First-principles data

CuAu-ordered Ga2AsP (space group P-4m2) was studied in SevenNet-l3i5 (machine-learned potential), where its volume equals 22.1 Å³/atom.
A neutral Sb vacancy in marcasite-type RuSb2 (space group Pnnm) (24-atom cell, Sb-rich) was studied in DFT-PBEsol, where its ΔEf equals 3.45 eV.
Within DFT-PBEsol, the (100) surface of TaGa2Al (space group I-4m2) (3.8 Å film) is found to have an E_surf of 1.96 J/m2.
Within DFT-PBEsol, a neutral Zr vacancy in rock-salt ZrN (space group Fm-3m) (32-atom cell) is found to have a density of electronic states g(E) within roughly 0.4 eV on either side of the Fermi level of 0.318 states/eV per atom.
Within PBEsol+D3, a selenium dopant on a bromine site in a sheet of CdBrI (biaxially strained in plane by -0.8%, doped at 1 in 12) is found to have a theoretical maximum bandgap in the neighbourhood of the Fermi energy of 2.683 eV and a theoretical gap between the highest occupied and lowest unoccupied levels of 0.000 eV.
Within DFT-PBE, Pb substituting for Tl in Cs2InTlH6 (space group Fm-3m) (1 in 4) is found to have a theoretical gap between the highest occupied and lowest unoccupied levels of 0.000 eV.
Y2TeO6 (space group R-3) was studied in HSE06@PBE, where its theoretical E_gap equals 4.98 eV.
Within DFT (LDA), the (112̄0) facet of alpha-NiS (film thickness 5.1 Å) is found to have a work function Φ of 5.36 eV.
Within DFT-PBEsol, a cadmium dopant on a gallium site in a sheet of InGa₂Al₃Te₆ (1 of 6 replaced) (remark: doubtful: the moment doesn't fit the electron count, so bands are partly filled on this k-mesh) is found to have a theoretical maximum bandgap in the neighbourhood of the Fermi energy of 1.333 eV and a theoretical gap between the highest occupied and lowest unoccupied levels of 0.000 eV.
Within RPBE, the (11-20) surface of layered LiCoO2 (space group R-3m) (8.4 Å film) is found to have an E_surf of 1.93 J/m2.
Within DFT-PBEsol, a silver dopant on a gold site in PdAu (space group R3̄m, rhombohedral) (biaxially strained by +0.8% in the (0001) plane ({111} in cubic notation), substituted fraction 1/16) is found to have a unit-cell edge length a of 2.840 angstrom, a c-axis lattice parameter of 13.60 angstrom, an average bond length at the dopant site (12 nearest neighbors) of 2.814 angstrom and a volume change per atom of -0.039 %.
Within LAK, a lead dopant on a tantalum site in TaNbC (space group P3m1, trigonal) (16.7% Pb substitution) is found to have a density of electronic states g(E) within roughly 0.4 eV on either side of the Fermi level of 0.280 states/eV per atom.
Cd₂PCl (space group P3m1, trigonal) was studied in PBE+D3(BJ), where its formation energy from the elements equals -0.34 eV per atom.
ReAg₂Cl₆ (space group R3̄, rhombohedral) was studied in rev-vdW-DF2, where its unit-cell edge length a equals 6.509 angstrom, its c-axis lattice parameter equals 16.75 angstrom, its ρ_calc equals 4.983 g/cc, its mean NN distance equals 2.409 angstrom and its average interlayer spacing equals 5.582 angstrom. In experiments on it, a = 6.573, c = 16.731 Å (293 K, diffraction).
The (11-20) surface of CuPt-ordered Ga2AsSb (space group R3m) (6.2 Å film) was studied in DFT-PBEsol, where its mean NN distance equals 2.497 angstrom, its z_max − z_min of the slab's atomic positions equals 4.870 angstrom and its shortest interatomic distance equals 2.428 angstrom.
A neutral gallium antisite on the antimony site (site 6 of 6) in ordered Ga₀.₅Al₀.₅Sb (space group P3m1, trigonal) (36-site supercell) was studied in DFT (LDA), where its mean outward relaxation of the nearest neighbours around the defect equals -0.173 angstrom and its largest atomic shift in the host crystal equals 0.177 angstrom.
Within DFT-PBEsol, a bismuth dopant on a tantalum site in TaMo₃N₄ (space group P6̄m2, hexagonal) (1 of 4 replaced) is found to have a substitution energy E_sub of 7.64 eV.
Within DFT-PBE, a bromine dopant on a sulfur site in a sheet of GaS (1 of 18 replaced) (remark: doubtful: the moment doesn't fit the electron count, so bands are partly filled on this k-mesh) is found to have a total magnetic moment per cell of 0.556 μB and a highest spin magnetic moment among all atomic sites of 0.086 μB.
Within PBEsol+D3(BJ), the (110) facet of diamond cubic Sn (film thickness: 9.4 Å, termination: H) is found to have a theoretical E_gap of 0.30 eV. When bulk Sn (Fd-3m) is measured, the band gap is 0 eV (at an unstated temperature).
Within DFT (r2SCAN), an oxygen dopant on a carbon site (site 1 of 2) in Ta₆AlSiC₄ (space group P6̄m2, hexagonal) (1 of 16 replaced) is found to have a substitution energy E_sub of -1.22 eV.
A sulfur dopant on a selenium site in WVSe₂Te₂ (space group P6̄m2, hexagonal) (1 of 8 replaced) was studied in optB86b-vdW (remark: doubtful: it includes the strain energy of another functional's geometry), where its substitution energy E_sub equals -0.52 eV.
The (111) facet of Cu3Au-type Pt₃Mn (film thickness 4.5 Å) was studied in RPBE, where its highest spin magnetic moment among all atomic sites equals 4.041 μB.
ordered Sn₀.₅Ge₀.₅Bi₂Te₄ (space group Cm, monoclinic) was studied in PET-OMat-S+D3(BJ) (machine-learned potential) (remark: without LO-TO splitting), where its highest-frequency Γ mode without LO–TO splitting equals 163 cm-1.
A nitrogen dopant on an oxygen site in In₂CO (space group P3m1, trigonal) (1 of 9 replaced) was studied in MACE-MPA-0 (machine-learned potential), where its substitution energy E_sub equals 2.92 eV.
A two-dimensional structure of HgGeBr₅Cl was studied in DFT-PBEsol (remark: doubtful), where its VBM depth below vacuum equals 6.84 eV.
The (100) facet of Sc₂O₃ (space group C2/m, monoclinic) (film thickness 5.6 Å) was studied in hybrid DFT (HSE06), where its theoretical min. direct gap equals 5.532 eV. In experiments on bulk Sc2O3 (bixbyite, Ia-3), the band gap is 6.3 eV.
A (110) film of Ni2ZnGa (about 8 Å thick, with In for the outermost Ga) was studied in DFT-PBEsol, where its mean NN distance equals 2.437 angstrom, its vertical height h between the lowest and highest atoms equals 7.122 angstrom and its distance from a substituted site to the nearest host atom in the film equals 2.586 angstrom.
Within PW91, ordered Mg₃As₁.₅P₀.₅ (space group R3̄m, rhombohedral) is found to have a volume of 23.4 Å³/atom.
InGaP2 (space group P3m1) was studied in MACE-MPA-0 (machine-learned potential), where its formation energy from the elements equals -0.30 eV per atom.
The (110) facet of fcc Cu (film thickness 13.9 Å) was studied in DFT-PBEsol, where its density of electronic states g(E) within roughly 0.2 eV on either side of the Fermi level equals 0.291 states/eV per atom.
Within PET-OMat-S (machine-learned potential), CaBe2CS (space group P3m1) is found to have a lowest ω_opt(Γ) (< 0 if imaginary) of 180.4 cm-1.
Within DFT (r2SCAN), a neutral hafnium antisite on the aluminum site (site 2 of 4) in Al₄HfZrC₅ (space group R3m, rhombohedral) (33-site supercell) is found to have a density of electronic states g(E) within roughly 0.4 eV on either side of the Fermi level of 0.094 states/eV per atom.